{"formula": "Ru3Co", "sg": "Immm", "xc": "TPSS", "remark": "doubtful: it includes the strain energy of another functional's geometry", "formation energy [eV atom⁻¹]": 0.38}
{"formula": "TiOCl", "case": "sheet", "xc": "PBEsol", "D(E) averaged from about 0.2 eV below to about 0.2 eV above E_F [states/eV per atom]": 0.489}
{"formula": "rhombohedral MnBi₂Se₂Te₂", "sg": "R3m, rhombohedral", "case": "under biaxial strain of +1% in the (0001) plane", "xc": "rev-vdW-DF2", "unit-cell parameter a [Å]": 4.237, "c-axis length [Å]": 39.15, "ρ [g/cm³]": 7.252, "mean nearest-neighbor separation [Å]": 2.897, "shortest center-to-vertex distance in the Te coordination polyhedron [Å]": 2.929, "maximum distance from Te to its first-shell neighbors [Å]": 3.255}
{"formula": "GeBi2SeTe3", "sg": "Imm2", "xc": "TPSS", "remark": "doubtful: it includes the strain energy of another functional's geometry", "formation energy [eV atom⁻¹]": -0.12}
{"formula": "BiGe₂SbS₅", "case": "2D form, biaxial in-plane strain ε = +0.75%", "xc": "PBE", "computed bandgap [eV]": 0.63}
{"formula": "CrFe3", "sg": "R-3m", "xc": "PET-OMat-S (machine-learned potential)", "remark": "not the ground state", "second-order elastic constant C44 [GPa]": 70.23, "Hill-averaged Poisson ratio": 0.227, "longitudinal wave velocity of the polycrystalline aggregate [km/s]": 4.707, "v_t (polycrystal) [km/s]": 2.798, "elastic Debye temperature θ_D [K]": 417.6}
{"formula": "cubic IrSn₂", "sg": "Fm-3m, cubic", "case": "4 GPa", "xc": "PBEsol", "minimum optical phonon frequency ω_min at the Γ point (imaginary modes negative) [cm^-1]": 156.9}
{"formula": "hexagonal Laves phase YOs₂", "case": "under biaxial strain of -1.5% in the (0001) plane", "xc": "r²SCAN", "unit-cell parameter a [Å]": 5.188, "c-axis length [Å]": 9.070, "ρ [g/cm³]": 14.74, "mean nearest-neighbor separation [Å]": 2.742, "shortest center-to-vertex distance in the Os coordination polyhedron [Å]": 2.534, "maximum distance from Os to its first-shell neighbors [Å]": 2.737, "observed": "unstrained YOs2 (MgZn2 type (C14), P63/mmc): a = 5.307, c = 8.786 Å"}
{"formula": "monoclinic ordered Sn₀.₁₂₅Si₀.₈₇₅C", "sg": "Pm, monoclinic", "case": "shear strain of +2.25% between the [010] and [001] directions", "xc": "HSE06@PBE", "computed min. direct gap [eV]": 2.471}
{"formula": "orthorhombic AgAu₃O₈", "sg": "Amm2, orthorhombic", "xc": "rev-vdW-DF2", "volume [A^3/atom]": 13.3}
{"formula": "rock-salt SrSe", "xc": "PET-OMat-S (machine-learned potential)", "remark": "without LO-TO splitting", "ω_max(Γ) [cm^-1]": 127, "observed": "zone-centre TO phonon = 141 cm⁻¹"}
{"formula": "2H-AlN", "case": "uniaxial strain ∥ [1-100]: -0.5%", "xc": "LDA", "computed bandgap [eV]": 4.24, "observed": "unstrained AlN (adamantine, P63mc): band gap = 6.2 eV (300 K)"}
{"formula": "Cs2LiSbBr6", "sg": "Amm2", "xc": "PET-MAD-S 1.6 (machine-learned potential)", "Hill shear modulus [GPa]": 7.43, "polycrystalline Young's modulus (Hill) [GPa]": 18.81}
{"formula": "rhombohedral ordered Sn₀.₂Ge₀.₄Si₀.₄", "sg": "R3m, rhombohedral", "xc": "PET-OMat-S (machine-learned potential)", "volume [A^3/atom]": 24.7}
{"formula": "tetragonal ordered Hf₀.₂₅Zr₀.₂₅Ti₀.₅O₂", "sg": "P422, tetragonal", "xc": "SevenNet-l3i5 (machine-learned potential)", "volume [A^3/atom]": 10.7}
{"formula": "trigonal Hg₃S₂Se", "sg": "P3m1, trigonal", "xc": "PBEsol", "volume [A^3/atom]": 26.7}
{"formula": "rhombohedral MgSnO₃", "sg": "R32, rhombohedral", "xc": "HSE06@PBE", "computed min. direct gap [eV]": 4.048}
{"formula": "A15 Mo₃Si", "sg": "Pm-3n, cubic", "xc": "r²SCAN", "Hill shear modulus [GPa]": 140.9, "polycrystalline Young's modulus (Hill) [GPa]": 359.1, "second-order elastic constant C11 [GPa]": 497.5, "second-order elastic constant C12 [GPa]": 148.5, "second-order elastic constant C44 [GPa]": 122.1, "Hill-averaged Poisson ratio": 0.274, "observed": "Young's modulus = 295 GPa (A15), C11 = 505 GPa (single crystal, nanoindentation), C44 = 130 GPa (single crystal, nanoindentation)"}
{"formula": "rock-salt HfN", "sg": "Fm-3m", "xc": "PBE", "D(E) averaged from about 0.2 eV below to about 0.2 eV above E_F [states/eV per atom]": 0.310, "avg. Fermi velocity v_F [10⁵ m/s]": 10.81, "Hill shear modulus [GPa]": 157.5, "polycrystalline Young's modulus (Hill) [GPa]": 395.3, "second-order elastic constant C11 [GPa]": 585.3, "second-order elastic constant C12 [GPa]": 110.2, "observed": "shear modulus = 174 GPa (rock salt), Young's modulus = 420 GPa (ceramic, 298 K, stoichiometric, porosity unknown), C11 = 679 GPa (rock salt), C12 = 119 GPa (295 K, neutron scattering)"}
{"formula": "orthorhombic CrO₃", "sg": "Ama2, orthorhombic", "case": "uniaxial strain ∥ [001]: -0.75%", "xc": "PBE+D3(BJ)", "unit-cell parameter a [Å]": 5.750, "b-axis length [Å]": 8.504, "c-axis length [Å]": 4.747, "ρ [g/cm³]": 2.862, "mean nearest-neighbor separation [Å]": 1.626, "shortest center-to-vertex distance in the O coordination polyhedron [Å]": 1.581, "observed": "CrO3 (Ama2): a = 5.743, b = 8.557, c = 4.789 Å (diffraction, on the paper's own axes); unstrained CrO3 (Ama2): density = 2.82 g/cm³ (single crystal, X-ray density, X-ray diffraction)"}
{"formula": "trigonal Rb₂PdC₂", "sg": "P-3m1, trigonal", "case": "under biaxial strain of +1.5% in the (0001) plane", "xc": "PBE", "unit-cell parameter a [Å]": 5.538, "c-axis length [Å]": 5.290, "ρ [g/cm³]": 3.562, "mean nearest-neighbor separation [Å]": 2.208, "shortest center-to-vertex distance in the C coordination polyhedron [Å]": 1.274, "maximum distance from C to its first-shell neighbors [Å]": 1.274, "observed": "unstrained Rb2PdC2 (P-3m1): a = 5.357, c = 5.289 Å (298 K, neutron powder diffraction)"}
{"formula": "rhombohedral BaTiO₃", "sg": "R3m, rhombohedral", "xc": "PBEsol0", "computed bandgap [eV]": 4.45, "observed": "BaTiO3 (perovskite): band gap = 3.4 eV (thermal gap (electron-hole ionisation enthalpy), extrapolated to 0 K)"}
{"formula": "Zn3Al2Ge3N8", "sg": "Cmm2", "case": "at 2.5 GPa", "xc": "PBEsol", "unit-cell parameter a [Å]": 6.346, "b-axis length [Å]": 6.351, "c-axis length [Å]": 8.843, "ρ [g/cm³]": 5.405, "mean nearest-neighbor separation [Å]": 1.850, "shortest center-to-vertex distance in the N coordination polyhedron [Å]": 1.784}
{"formula": "monoclinic ordered Ta₀.₅Nb₀.₅W", "sg": "P2/m, monoclinic", "case": "under biaxial strain of +1% in the (001) plane", "xc": "PBEsol", "maximum distance from W to its first-shell neighbors [Å]": 2.814, "out-of-plane strain ε_⊥ for the (001) orientation [%]": -1.011}
{"formula": "IrTe2", "sg": "P-3m1", "case": "+0.75% uniaxial strain along [11-20]", "xc": "PBE", "D(E) averaged from about 0.2 eV below to about 0.2 eV above E_F [states/eV per atom]": 0.591, "avg. Fermi velocity v_F [10⁵ m/s]": 5.755}
{"formula": "1T-TiSe₂", "xc": "optB88-vdW", "volume [A^3/atom]": 22.4, "observed": "volume = 21.80 Å³/atom (diffraction)"}
{"formula": "Sn2SeTe", "sg": "R-3m", "xc": "PBE", "unit-cell parameter a [Å]": 4.410, "c-axis length [Å]": 21.55, "ρ [g/cm³]": 6.093, "mean nearest-neighbor separation [Å]": 3.083, "shortest center-to-vertex distance in the Te coordination polyhedron [Å]": 3.186, "maximum distance from Te to its first-shell neighbors [Å]": 3.186}
{"formula": "rhombohedral ordered Cd₃Sb₁.₅As₀.₅", "sg": "R-3m, rhombohedral", "xc": "PBEsol", "D(E) averaged from about 0.2 eV below to about 0.2 eV above E_F [states/eV per atom]": 0.322}
{"formula": "hexagonal ordered W₀.₂₅Mo₀.₇₅Se₂", "sg": "P-6m2, hexagonal", "case": "under biaxial strain of +1% in the (0001) plane", "xc": "rev-vdW-DF2", "out-of-plane strain ε_⊥ for the (0001) orientation [%]": -0.456}
{"formula": "orthorhombic KLaZr₂O₆", "sg": "Pmm2, orthorhombic", "xc": "SevenNet-0 (machine-learned potential)", "Hill shear modulus [GPa]": 58.17, "polycrystalline Young's modulus (Hill) [GPa]": 151.4, "Hill-averaged Poisson ratio": 0.301, "longitudinal wave velocity of the polycrystalline aggregate [km/s]": 6.315, "v_t (polycrystal) [km/s]": 3.369, "elastic Debye temperature θ_D [K]": 456.5}
{"formula": "trigonal CdMnSSe", "sg": "P3m1, trigonal", "case": "alternating spin-up and spin-down (10-10) planes", "xc": "PBE", "maximum site-projected spin moment [μ_B]": 4.179, "total energy relative to the ferromagnetically initialized calculation [meV per Mn atom]": -124.5}
{"formula": "cubic AlSb", "sg": "Pa-3, cubic", "xc": "MACE-MPA-0 (machine-learned potential)", "volume [A^3/atom]": 27.8, "observed": "AlSb (F-43m): volume = 28.86 Å³/atom (diffraction)"}